* HfAl8C7 (#166): r2SCAN shear elastic modulus 135 GPa, Young modulus 324 GPa
* AlPaCl8 (#82): r2SCAN formation energy -1.98 eV per atom
* CsY6Si8 (#71): r2SCAN calculated density 4.04 g/cc, formation energy with respect to competing phases 86 meV/atom, E_coh 4.85 eV per atom, DOS(E_F) 0.49 per eV per atom
* BeGa7Al7PbAs16 (#5): HSE06 calculated bandgap 1.32 eV
* ScHf3C4 (P2/m), dilute O solute: r2SCAN solution energy of O on the C site -5.78 eV, E_sol(O_C) at the solubility limit 0.71 eV, volume change per O atom substituting for C -4.0 Å³
* TiTa3Si2 (#22): r2SCAN net magnetic moment μ 0.00 Bohr magnetons per atom
* TiW3 (#63): r2SCAN net magnetic moment μ 0.00 Bohr magnetons per atom
* MoP2 (molybdenum diphosphide) (#36): r2SCAN calculated bandgap 0.00 eV; vs experiment: band gap = 0 eV (orthorhombic Cmc21, metallic, no gap)
* Ba2BiTaO6 (R-3): r²SCAN+rVV10 volume per atom 15.7 Å³ per atom
* Hf4Ti3In2PbB6N2 (P3m1): r2SCAN flatness of the equilibrium crystal shape 9.86, percentage of total facet area from the dominant form in the equilibrium morphology 84 %, average surface energy of the equilibrium crystal shape 0.51 J/m^2
* Ru2ZrGe (#225): r²SCAN+rVV10 net magnetic moment μ 0.00 Bohr magnetons per atom
* Ta3CdP2S2 (#194): r2SCAN formation energy -0.98 eV per atom